DFT results

Crystal, Space group, System, Method, Volume [Å³/atom], observed
GaFe₂B₂, "Cmmm, orthorhombic", -, PBE, 9.4, -
Ge3Si3N8, Imm2, +0.75% uniaxial strain along [100], PET-OMAD-S (machine-learned potential), 9.1, -
beta-HgAg₂I₄, -, "(001) biaxial strain, ε = -1.2%", GFN1-xTB (tight binding), 36.8, unstrained HgAg2I4 (I-4): volume 36.01 Å³/atom (diffraction)
In₂SrAs₂, "P6₃/mmc, hexagonal", -2.4% uniaxial strain parallel to [112̄0], MACE-MPA-0 (machine-learned potential), 29.0, -